Calculated properties

Compound & Space group & System & Method & Remark & Result & measured \\
\hline
hexagonal perovskite caesium magnesium chloride(11-20) surface & - & 11.2 Å film & PBE & - & average nearest-neighbor distance ⟨dNN⟩ 2.701 Å; slab thickness between the outermost nuclei 10.71 Å; closest atom–atom distance 2.450 Å & - \\
Ga3AlO6 & R3 & Ge substituting for Ga (site 1 of 3), 1 in 12 & r2SCAN & - & substitution energy E_sub 3.40 eV & - \\
monoclinic LaSc4AlN6 (lanthanum scandium aluminum nitride) & C2/m, #12 & - & PBEsol & - & atomic volume 12.0 Å^3/atom & - \\
ZrPI & - & Te atom occupying an I lattice site in a sheet, 6.25% Te & r2SCAN+rVV10 & doubtful & WF 6.67 eV & - \\
MoP4 & C2/c & (001) surface, 5.5 Å film & PBE & - & WF 4.99 eV & - \\
tetragonal ordered Ba0.5Sr0.5Ti0.5Hf0.5O3 & I-4, #82 & - & RPBE & doubtful: it includes the strain energy of another functional's geometry & ΔH_mix relative to Sr2TiHfO6 (I4/m) and Ba2TiHfO6 (I4/m) 8.848 meV/atom & - \\
triclinic ordered AlAs0.5Sb0.5 & P1, #1 & neutral vacant Al site (site 5 of 6), 24-atom cell, from the pure elements & LAK & doubtful: it includes the strain energy of another functional's geometry & formation energy E_f 2.94 eV & - \\
tetragonal Sc2PCl3 & P4/mmm, #123 & - & PBE & - & bulk modulus B0 62 GPa & - \\
ThCr2Si2-type KNi2Se2 & I4/mmm & neutral K vacancy, 25-atom cell & PBE & - & average DOS within approximately ±0.4 eV of the Fermi level 1.153 states/eV per atom & - \\
rhombohedral SnBiSbTe4 & R3m, #160 & - & LDA & - & theoretical energy band gap 0.24 eV & - \\
C54 TiGe2 & Fddd & (010) surface, 10.7 Å film & PBEsol & - & WF 4.61 eV & - \\
rhombohedral GeBi2S2Te2 & R3m, #160 & - & rVV10 & - & lowest zone-center optical phonon frequency (negative if imaginary) 36.44 cm^-1 & - \\
trigonal B2NP(11-20) surface & P3m1, #156 & 7.2 Å film & PBE & - & ionisation energy 4.88 eV & - \\
orthorhombic BN (boron nitride) & Cmc21, #36 & under -3% of biaxial strain in the (10-10) plane & HSE06@PBE & - & theoretical maximum gap around the Fermi energy 6.415 eV; theoretical electronic gap between occupied and empty levels 6.415 eV & unstrained BN (phase not stated): band gap 6.0 eV \\
zinc-blende aluminum monophosphide(1 1 0) surface & F-43m, #216 & 5.8 Å film & rSCAN & - & conduction band minimum below the vacuum level 5.26 eV & - \\
monoclinic ordered Na0.5Li0.5Sn2As2 & P2/m, #10 & - & PBE & - & bulk modulus B0 33 GPa & - \\
ilmenite CdSnO3 & R-3 & (11-20) surface, 11.0 Å film & r2SCAN+D3(BJ) & - & ionisation energy 7.05 eV & - \\
MoRe3S4Te4 & R3m & neutral Te vacancy (next to 3 Re), 24-atom cell & PBEsol & - & average outward breathing displacement of the defect's nearest neighbours 0.013 Å; maximum host-atom displacement Δr_max 0.078 Å & - \\
β-gallia(1 0 0) surface & C2/m, #12 & 6.1 Å film & revPBE+D3(BJ) & - & ionisation energy 7.03 eV & - \\
Mg2SnZnO4 & Cmmm & - & r2SCAN+rVV10 & doubtful: it includes the strain energy of another functional's geometry & ΔH_mix relative to Mg3ZnO4 (Cmmm) and Sn3ZnO4 (Cmmm) 186.2 meV/atom & - \\
orthorhombic Mg5ZnO6 (magnesium zinc oxide) & Cmmm, #65 & (0 1 0) surface plane, 19.0 Å film & SevenNet-0 (machine-learned potential) & - & surface energy 0.83 J/m² & - \\
HfVSe4 & P21/c & (001) surface, 11.9 Å film & r2SCAN & - & average DOS within approximately ±0.2 eV of the Fermi level 0.384 states/eV per atom; electron spin polarization in an energy window around EF 88.15 %; maximum local spin moment 1.639 μB & - \\
diamond-cubic germanium(1 1 0) surface & Fd-3m, #227 & 10.1 Å film, hydrogen-capped & PBE & - & E_surf with the bulk solid and H2 molecules as reference states 0.380 J/m² & - \\
orthorhombic LiLa5Si4 (lithium lanthanum silicide) & Amm2, #38 & - & r2SCAN+D3(BJ) & - & average DOS within approximately ±0.4 eV of the Fermi level 0.669 states/eV per atom & - \\
orthorhombic LaAlO3 (lanthanum aluminum oxide) & Imma, #74 & - & HSE06@PBE & - & theoretical energy band gap 5.60 eV & LaAlO3 (amorphous): band gap 5.6 eV \\
trigonal Na2LiF3 (sodium lithium fluoride) & P-3m1, #164 & (10-10) surface plane, 5.5 Å film & PBE+D4 & doubtful: it includes the strain energy of another functional's geometry & surface energy 0.61 J/m² & - \\
δ-Al3Ni2 & P-3m1 & (0001) surface, 9.8 Å film & r2SCAN & - & WF 4.12 eV & - \\
orthorhombic IrMoO5 (iridium molybdenum oxide) & Amm2, #38 & (0 1 0) surface plane, 3.9 Å film & PBE & - & average nearest-neighbor distance ⟨dNN⟩ 1.868 Å; slab thickness between the outermost nuclei 3.327 Å; closest atom–atom distance 1.795 Å & - \\
monoclinic Pt3Ni3Ge2Si & Pm, #6 & - & PBEsol & - & average DOS within approximately ±0.4 eV of the Fermi level 0.275 states/eV per atom & - \\
ZnAl2Se4 & I-4 & - & r2SCAN & - & atomic volume 24.2 Å^3/atom & volume 23.58 Å³/atom (diffraction) \\
tetragonal AlPS4 (aluminium thiophosphate) & I-4, #82 & neutral vacant S site, 30-atom cell & HSE06@PBE & - & theoretical maximum gap around the Fermi energy 3.444 eV; theoretical electronic gap between occupied and empty levels 3.444 eV & - \\
MgSnSb2 & R3m & In substituting for Sn, 1 in 7 & PBEsol & - & substitution energy E_sub -0.01 eV & - \\